Ag1 Au2 Ni1 (space group F4̄3m); DFT (r2SCAN); average electron speed at the Fermi level 5.916 10⁵ m/s
Al1 P1 (space group F4̄3m), keeping the AlAs lattice; PBE+D3(BJ); calculated E_gap 1.8 eV [experiment: unstrained Al1 P1 (F-43m): band gap = 2.45 eV (300 K, indirect absorption edge)]
C2 Ta1 W1 (space group C2/m); DFT (PBEsol); atomic volume 11 Å3/atom
B1 Fe2 Sb1 (space group P2₁), +1.5% equibiaxial strain in (001); DFT (PBE); atomic volume 14 Å3/atom
Mn3 Ni5 (space group Im3̄m); DFT (PBEsol); maximum atom-resolved spin moment 3.270 Bohr magnetons
Nb1 O3 Sr1 (space group Imma); DFT (PBEsol); atomic volume 13 Å3/atom [experiment: Nb1 O3 Sr1 (Pnma): volume = 13.07 Å³/atom (diffraction)]
C1 Si3 (space group P3m1); DFT (PBEsol); atomic volume 14 Å3/atom
Ge7 Mo4 Si1 (space group Pm); DFT (r2SCAN); formation enthalpy -0.2 eV/atom